At the GGA-PBEsol level, Sc4SrBaS4Se4 (C222) (pressurized to 4 GPa) (remark: without LO-TO splitting) shows a highest optical phonon frequency at Γ of 402 cm⁻¹.

According to SevenNet-0 (machine-learned potential), intermetallic Re2CoSn3 (Cmmm) (remark: without LO-TO splitting) has a highest optical phonon frequency at Γ of 204 cm⁻¹.

At the r²SCAN+D3(BJ) level, Ba3AsBr3 (Pm-3m) (on the lattice of Sr3AsBr3) (remark: without LO-TO splitting) shows a highest optical phonon frequency at Γ of 174 cm⁻¹.

According to HSE06+D3, CSe2 (Cmce) (at 1.5 GPa) (remark: without LO-TO splitting) has a highest optical phonon frequency at Γ of 1333 cm⁻¹.

According to r²SCAN, SnPb2S2Te (P-3m1) (pressurized to 2 GPa) (remark: without LO-TO splitting) has a highest optical phonon frequency at Γ of 226 cm⁻¹.

According to r²SCAN, hexagonal FeGe (+3% (10-10) biaxial strain, out-of-plane dimension fixed) (remark: without LO-TO splitting) has a highest optical phonon frequency at Γ of 283 cm⁻¹. When unstrained FeGe (cubic B20, P213) is measured, the highest zone-centre phonon is 290 cm⁻¹ (single crystal, far-infrared reflectivity).

At the PET-OMat-S (machine-learned potential) level, Ga4C3 (gallium carbide) (R-3m) (+1.6% (0001) biaxial strain, out-of-plane dimension fixed) (remark: without LO-TO splitting) shows a highest optical phonon frequency at Γ of 619 cm⁻¹.

At the GGA-PBEsol level, GaBAs2 (P-4m2) (remark: without LO-TO splitting) shows a highest optical phonon frequency at Γ of 607 cm⁻¹.

According to MACE-MPA-0 (machine-learned potential), GaSrB2O6 (R-3) (remark: without LO-TO splitting) has a highest optical phonon frequency at Γ of 1075 cm⁻¹.

According to GGA-PBEsol, intermetallic Ni2Ga2Al (P-3m1) (biaxial ε∥ = +1%, (0001) plane) (remark: without LO-TO splitting) has a highest optical phonon frequency at Γ of 346 cm⁻¹.

At the HSE level, intermetallic Ti3NbMoAl (I4/mmm) (remark: without LO-TO splitting) shows a highest optical phonon frequency at Γ of 307 cm⁻¹.

According to GGA-PBEsol, intermetallic TaRh2Al (P4/mmm) (remark: without LO-TO splitting) has a highest optical phonon frequency at Γ of 339 cm⁻¹.

According to r²SCAN, RbHgAlF6 (rubidium mercury aluminum fluoride) (P312) (remark: without LO-TO splitting) has a highest optical phonon frequency at Γ of 561 cm⁻¹.

According to r²SCAN, WInO4 (tungsten indium oxide) (P21/c) (-1.2% uniaxial strain parallel to [100]) (remark: without LO-TO splitting) has a highest optical phonon frequency at Γ of 749 cm⁻¹.

At the r²SCAN level, NiCuSb2 (nickel copper antimonide) (P-3m1) (+2% (11-20) biaxial strain, out-of-plane dimension fixed) (remark: without LO-TO splitting) shows a highest optical phonon frequency at Γ of 201 cm⁻¹.

At the GGA-PBEsol level, BaSr2Ga4O9 (barium strontium gallium oxide) (R32) (with the lattice vectors of BaSr2In4O9) (remark: without LO-TO splitting) shows a highest optical phonon frequency at Γ of 493 cm⁻¹.